Simulation summary

DFT-PBE run on ScCu2AlO4 (C2/m) finished: calculated lowest direct band-gap energy E_dir = 1.968 eV
HSE06@PBE run on Ca2Mg2OF6 (Pmmn), +2% biaxial strain in the (001) plane finished: calculated lowest direct band-gap energy E_dir = 6.333 eV
DFT-PBEsol run on WMoC2 (P63/mmc), -0.75% biaxial strain in the (0001) plane finished: DOS near EF (about ±0.2 eV) = 0.272 states/eV per atom, strain energy Es = 3.002 meV atom⁻¹, mean in-plane stress (negative in compression) = -6.244 GPa
DFT (LDA) run on La2Ag2Hf3O10 (I4/mmm), on the lattice of La2Ag2Ti3O10 (remark: doubtful) finished: harmonic mean of the directional hole effective masses = 1.946 m_0
DFT-PBE run on Pd2GeBi (Cm), uniaxially strained by +1% along [100] finished: cell length a = 7.124 angstrom, unit-cell edge length b = 8.479 angstrom, unit-cell edge length c = 5.419 angstrom, density ρ = 10.55 g/cm^3, mean nearest-neighbour distance = 2.711 angstrom, shortest bond length from Ge to its first coordination sphere = 2.633 angstrom
MS2 run on PbCdS2 (Cm) (remark: doubtful: it includes the strain energy of another functional's geometry) finished: E_f = -0.51 eV atom⁻¹
PET-MAD-S 1.6 (machine-learned potential) run on BaAg2As2 (I4/mmm), uniaxially strained by +3% along [100] finished: volume = 23.8 Å^3/atom [experimental value: unstrained BaAg2As2 (I4/mmm): volume 23.02 Å³/atom (295 K, diffraction)]
DFT-PBE run on GaAlO3 (R-3), uniaxially strained by -1% along [11-20] finished: calculated lowest direct band-gap energy E_dir = 3.935 eV [experimental value: GaAlO3 (alloy, R-3c): band gap 6.45 eV (film, XPS energy-loss onset)]